DFT results

We ran GGA-PBEsol on Co incorporated on the Ni sublattice in orthorhombic Pt$_{3}$Ni (Pmmm, orthorhombic) (on 1 of 8 sublattice sites) and found that its a-axis lattice constant is 2.720 angstrom, its unit-cell parameter b is 3.779 angstrom, its c-axis lattice parameter is 5.462 angstrom, its ⟨d$_{NN}$⟩ (dopant site, 12-fold coordination) is 2.683 angstrom and its change in average atomic volume is 0.129 %.

When a tetragonal HfZr$_{2}$CN$_{2}$(110) slab (I4/mmm, tetragonal) (film 9.1 angstroms in thickness) is calculated with LDA (remark: doubtful: it includes the strain energy of another functional's geometry), the specific surface energy is 1.9 J/m^2.

We ran r²SCAN on Cl substituting for S in V5S4 (I4/m) (1 in 12) and found that its average DOS within approximately ±0.4 eV of the Fermi level is 0.619 states/eV per atom.

When tetragonal Pt$_{2}$PdNi$_{6}$ (P4$_{2}$/mnm, tetragonal) is calculated with r²SCAN, the bulk modulus K is 209 GPa.

We ran LAK on BaSrAl4 (F-43m) and found that its average DOS within approximately ±0.4 eV of the Fermi level is 0.465 states/eV per atom.

When a monoclinic LiP(010) slab (P2$_{1}$/c, monoclinic) (film 4.9 angstroms in thickness) is calculated with LDA, the VBM depth below vacuum is 4.4 eV.

We ran HSE06+D3(BJ) on an ultrathin sheet of 1T'-WTe$_{2}$ (P2$_{1}$/m, monoclinic) (4-layer) (remark: doubtful) and found that its work function Φ is 4.7 eV. Measurements on WTe2 (Pmn21) find a work function of 4.9 eV ((001) face, laser ARPES).

We ran optB86b-vdW on an ultrathin sheet of monoclinic BiTe$_{2}$ (C2/m, monoclinic) (1L) and found that its EA is 4.3 eV.

When a rhombohedral La$_{2}$ZnCrO$_{6}$(11-20) slab (R-3, rhombohedral) (film 11.1 angstroms in thickness) is calculated with HSE, the EA is 4.3 eV.

We ran HISS on a tetragonal Ir$_{8}$Cu(100) slab (I4/mmm, tetragonal) (film 4.0 angstroms in thickness) and found that its average DOS within approximately ±0.2 eV of the Fermi level is 0.701 states/eV per atom.

We ran PBEsol+DMFT on La incorporated on the Y sublattice in tetragonal Mg$_{6}$YTi (P4/mmm, tetragonal) (on 1 of 4 sublattice sites) and found that its long-time d-shell moment in the paramagnet (maximum over sites) is 2.154 μ_B and its instantaneous d-shell moment (maximum over sites) is 2.585 μ_B.

When Ge2Si3C2 (R3m) is calculated with r2SCAN+rVV10, the average DOS within approximately ±0.4 eV of the Fermi level is 0.141 states/eV per atom.

We ran HSE on orthorhombic V$_{3}$RuRh$_{4}$ (Amm2, orthorhombic) (remark: doubtful: a missing or small moment may come from starting with too little spin, or none) and found that its average DOS within approximately ±0.4 eV of the Fermi level is 0.674 states/eV per atom.

When a neutral Ti-on-Rh antisite defect in tetragonal Ti$_{2}$CrRh (P4/mmm, tetragonal) (calculated in a cell of 32 atoms) is calculated with GGA-PBEsol, the average DOS within approximately ±0.4 eV of the Fermi level is 0.907 states/eV per atom.

We ran GGA-PBEsol on a neutral Au-on-Mg antisite defect in hexagonal MgAuIn (P-62m, hexagonal) (calculated in a cell of 27 atoms) and found that its average DOS within approximately ±0.4 eV of the Fermi level is 0.308 states/eV per atom.

When hexagonal Ti$_{6}$PtGe$_{2}$ (P-62m, hexagonal) is calculated with PET-OMat-S (machine-learned potential), the lowest zone-centre optic mode frequency (negative when imaginary) is 100.5 cm-1.

We ran GGA-PBEsol on a tetragonal Mn$_{2}$Fe$_{5}$Co(100) slab (I4mm, tetragonal) (film 7.9 angstroms in thickness) and found that its average DOS within approximately ±0.2 eV of the Fermi level is 1.174 states/eV per atom, its spin polarization around the Fermi energy is 11.06 % and its maximum site-projected spin moment is 2.686 μ_B.

We ran HSE on an orthorhombic KCd$_{2}$F$_{5}$(100) slab (Immm, orthorhombic) (film 7.0 angstroms in thickness) and found that its calculated smallest valence-to-conduction band gap at the same k-point is 5.404 eV.

We ran optB86b-vdW on P substituting for O in Na3WO4Cl (P4/nmm) (1 in 16) and found that its net spin magnetic moment per cell is 1 μ_B and its maximum site-projected spin moment is 0.329 μ_B.

When a tetragonal YHf$_{2}$Rh$_{3}$(110) slab (P4/mmm, tetragonal) (film 9.1 angstroms in thickness) is calculated with GGA-PBEsol, the work function Φ is 3.9 eV.

We ran DD-r2SCANH on N incorporated on the O sublattice (site 2 of 4) in orthorhombic Sc$_{3}$AlO$_{6}$ (Cmc2$_{1}$, orthorhombic) (on 1 of 24 sublattice sites) and found that its calculated E$_{LUMO}$ − E$_{HOMO}$ is 3.941 eV, its net spin magnetic moment per cell is 1 μ_B and its maximum site-projected spin moment is 0.545 μ_B.

When monoclinic Hf$_{2}$VS$_{3}$Se$_{3}$ (Cm, monoclinic) is calculated with HSE06+D3(BJ) (remark: doubtful), the calculated bandgap is 0.4 eV.

We ran HSE on an orthorhombic CdHg$_{2}$Zn$_{2}$Se$_{5}$(100) slab (Imm2, orthorhombic) (film 6.2 angstroms in thickness) and found that its calculated smallest valence-to-conduction band gap at the same k-point is 1.656 eV.

When an orthorhombic La$_{2}$PtPd$_{2}$(100) slab (Immm, orthorhombic) (film 12.4 angstroms in thickness) is calculated with r2SCAN+SOC (remark: doubtful), the average DOS within approximately ±0.2 eV of the Fermi level is 0.541 states/eV per atom.